1. CaNi2Al (P4/mmm): DFT-r2SCAN N(E) within ~0.2 eV of E_F 0.549 states/eV per atom
2. WCo2 (C2/m): DFT-HSE06 N(E) within ~0.2 eV of E_F 0.587 states/eV per atom
3. TiSiGe (Amm2), (010) plane strained biaxially by +0.75%: DFT-PBEsol N(E) within ~0.2 eV of E_F 0.277 states/eV per atom, energy relative to the unstrained structure 1.293 meV per atom, average in-plane stress (tensile positive) 1.856 GPa
4. ScMnGe (I4/mmm): r2SCAN+rVV10 N(E) within ~0.2 eV of E_F 0.823 states/eV per atom, degree of spin polarisation around E_F -30.24 %, maximum atom-resolved spin moment 3.894 μ_B
5. MnTe2 (R-3m), -2.4% biaxial strain in the (0001) plane, other dimensions held: DFT (LDA) N(E) within ~0.2 eV of E_F 0.740 states/eV per atom, degree of spin polarisation around E_F -23.87 %, maximum atom-resolved spin moment 2.912 μ_B [experiment: unstrained MnTe2 (Pa-3): ordered moment 4.28 μB (for Mn, 4 K, neutron diffraction)]
6. PtFePdNi (P2/m): HISS N(E) within ~0.2 eV of E_F 0.306 states/eV per atom, degree of spin polarisation around E_F -19.44 %, maximum atom-resolved spin moment 3.583 μ_B
7. Hf6NiPt (Pm-3): DFT-HSE06 N(E) within ~0.2 eV of E_F 0.842 states/eV per atom
8. Zr2S3 (C2/m), uniaxial [100] strain of -1.5%: DFT-r2SCAN N(E) within ~0.2 eV of E_F 0.459 states/eV per atom, energy relative to the unstrained structure 1.770 meV per atom, uniaxial tensile stress (negative in compression) -1.868 GPa
9. V3PdN (Pm-3m): WC N(E) within ~0.2 eV of E_F 0.960 states/eV per atom
10. PdAs2O6 (palladium(II) metaarsenate) (P-31m): LAK N(E) within ~0.2 eV of E_F 0.451 states/eV per atom
11. WRu3CoSi5 (P4mm), +2.4% biaxial strain in the (001) plane, other dimensions held: HSE12s N(E) within ~0.2 eV of E_F 0.410 states/eV per atom, energy relative to the unstrained structure 27.00 meV per atom, average in-plane stress (tensile positive) 13.71 GPa
12. CrRuIr2 (P4/mmm), cell parameters taken from NbRuIr2: SCAN (remark: doubtful) N(E) within ~0.2 eV of E_F 0.833 states/eV per atom, mean magnitude of the group velocity on the Fermi surface 4.735 10⁵ m/s, degree of spin polarisation around E_F 16.06 %, maximum atom-resolved spin moment 2.566 μ_B